Calculated properties

When trigonal RhLiNa2H6 (P-3m1) (-1.6% biaxial strain in the (0001) plane) is calculated with PBEsol, the lowest ω_opt(Γ) (< 0 if imaginary) is 136.1 cm⁻¹.
When orthorhombic AgLiAu6 (Cmmm) (-0.75% uniaxial strain along [010]) is calculated with PBEsol, the density of states within about 0.2 eV of the Fermi energy is 0.275 states/eV per atom, the strain energy per atom is 0.150 meV atom⁻¹ and the uniaxial normal stress (compression negative) is -0.388 GPa.
We ran PBEsol on tetragonal SnNiCdSe4 (I-4) (remark: not the ground state) and found that its magnetic moment per atom is 0.3 μ_B/atom.
We ran mBEEF on tetragonal ZnCuMg6 (I4/mmm) and found that its V/N is 19 Å3/atom.
We ran PBEsol on tetragonal AlIn4Sb5 (I-4m2) and found that its shear modulus (VRH average) is 22.01 GPa, its Hill Young's modulus E_H is 56.70 GPa, its elastic modulus C11 is 78.30 GPa, its elastic modulus C12 is 21.28 GPa, its elastic modulus C13 is 34.59 GPa and its elastic modulus C33 is 63.56 GPa.
When Pd9Ag2Au (P-3m1) is calculated with N12, the computed band gap E_g is 0.0 eV.
When cubic GeSi5N8 (F-43m) (+1.6% uniaxial strain along [111]) is calculated with GFN1-xTB (tight binding), the computed band gap E_g is 3.5 eV.
When orthorhombic AgNiTi4 (Cmmm) (on the lattice of Ti4PdAg) is calculated with HISS+SOC, the density of states within about 0.2 eV of the Fermi energy is 0.385 states/eV per atom.
We ran HSE06 on monoclinic AlB3N3As (Pm) and found that its computed band gap E_g is 0.0 eV.
When kotulskite (PdTe) (P63/mmc) (-1.2% biaxial strain in the (10-10) plane) is calculated with HSE06, the V/N is 21 Å3/atom. In experiments on unstrained PdTe (P63/mmc), the volume is 21.17 Å³/atom (diffraction).
When trigonal Si5C (P3m1) (on the lattice of Ge5C) is calculated with PET-OMat-S (machine-learned potential) (remark: without LO-TO splitting), the maximum zone-center phonon frequency (no LO-TO splitting) is 636 cm⁻¹.
When orthorhombic IrCoTa2Zr2Si4 (C222) is calculated with r²SCAN (remark: doubtful), the formation energy from the elements is -0.5 eV atom⁻¹.